Computed values

HfTi5N4O6 in No. 8, Si_N defect (site 1 of 4), 1 out of 12
functional: WC
remark: doubtful: it includes the strain energy of another functional's geometry
substitution energy: 6.12 eV

Na2SO3 in P-3, neutral S vacancy, 36-atom cell, from the pure elements
functional: TPSS
remark: doubtful: it includes the strain energy of another functional's geometry
defect formation energy: 9.05 eV

BeCd2O3(110) surface in No. 36, 15.0-Å-thick slab
functional: r2SCAN+D3(BJ)-ATM
surface energy: 2.07 J/m2

TiRh5Zn2 in No. 139
functional: r2SCAN meta-GGA
density of states within about 0.4 eV of the Fermi level: 0.592 states/eV per atom

TaWCr2 in No. 123, v_Cr⁰ defect, 32-site supercell, all Δμ = 0 relative to the elemental phases
functional: HSE06 hybrid DFT
remark: doubtful: it includes the strain energy of another functional's geometry
defect formation energy: 2.16 eV

WRh4Pt4 in No. 139
functional: DFT (PBEsol)
energy of formation: -0.21 eV/atom

InBr3 (indium(III) bromide) in No. 12
functional: HSE06+D3
lattice constant a: 6.795 Å
lattice constant b: 11.76 Å
lattice constant c: 6.910 Å
density: 4.498 g/cm³
mean distance to the nearest neighbour: 2.689 Å
β of the conventional cell: 108.5 °
lab value: a = 6.646, b = 11.641, c = 6.633 Å (diffraction, on the paper's own axes), density 4.75 g/cm³

Ba2Cu2HfS5(010) surface in No. 12, 7.8-Å-thick slab
functional: r2SCAN+rVV10
ionization energy: 4.28 eV

Al4PAs2Sb(100) surface in No. 121, 5.7-Å-thick slab
functional: r2SCAN meta-GGA
electron affinity: 4.78 eV

BaWO3 in No. 221
functional: WC
density of states within about 0.4 eV of the Fermi level: 0.352 states/eV per atom

Mg6IrBi2 in P31m, Co substituting for Ir, 1 in 6
functional: r2SCAN+rVV10
remark: doubtful
substitution energy: 1.58 eV

ordered Ca4Sb2.5P0.5 in No. 82, v_Sb⁰ defect (site 1 of 2), 28-site supercell, all Δμ = 0 relative to the elemental phases
functional: PET-MAD-S 1.6 (machine-learned potential)
defect formation energy: 0.55 eV

Au2AgAl in P4/mmm, neutral Al-on-Au antisite, 32-atom cell
functional: r2SCAN meta-GGA
density of states within about 0.4 eV of the Fermi level: 0.272 states/eV per atom

ordered In0.6Al0.4P(010) surface in No. 8, 8.1-Å-thick slab
functional: r2SCAN+D4
calculated band gap: 1.75 eV
lab value: In0.6Al0.4P (alloy, P63mc): band gap 2.23 eV (nanostructure, 300 K, photoluminescence)

YPt4GaAl2 in No. 166, v_Ga⁰ defect, 32-atom supercell
functional: r2SCAN meta-GGA
mean outward shift of the defect site's first shell of neighbours: -0.064 Å
largest shift of a host atom: 0.193 Å

trigonal tellurium
functional: WC
calculated band gap: 0.00 eV
lab value: band gap 0.33 eV

kotulskite (PdTe) in P63/mmc, neutral Pd interstitial, 32-atom cell, Te-rich
functional: optB88-vdW
remark: doubtful: it includes the strain energy of another functional's geometry
defect formation energy: 1.60 eV

NiAg8In5 in No. 6, Ni_Ag⁰ defect (site 7 of 8), 28-atom supercell
functional: r2SCAN meta-GGA
density of states within about 0.4 eV of the Fermi level: 0.373 states/eV per atom

Ni2CuAl3 in No. 11, Cu_Ni⁰ defect (site 2 of 2), 24-atom supercell
functional: AM05
density of states within about 0.4 eV of the Fermi level: 0.271 states/eV per atom

Mg4WTe3O16 in No. 5
functional: BEEF-vdW
remark: doubtful: it includes the strain energy of another functional's geometry
energy of mixing from MgWO4 and MgTeO4 in the P2/c structure: -2.883 meV/atom

Zr6PtIn in No. 200, v_Pt⁰ defect, 32-site supercell, all Δμ = 0 relative to the elemental phases
functional: DFT (PBEsol)
defect formation energy: 4.89 eV

SnSSe in C2/m, sheet, 1 layer
functional: r2SCAN+D3(BJ)-ATM
mean electron mass: 0.34 m_e

Ru2Co3(100) surface in No. 12, 7.2-Å-thick slab
functional: r2SCAN+rVV10
net moment: 1.69 μB/atom

InGaB2P4 in No. 38, Hf_In defect, 1 out of 4
functional: r2SCAN meta-GGA
lattice constant a: 3.482 Å
lattice constant b: 7.029 Å
lattice constant c: 10.90 Å
mean distance from the doped site to its 4 nearest neighbours: 2.440 Å
change in volume per atom: -0.893 %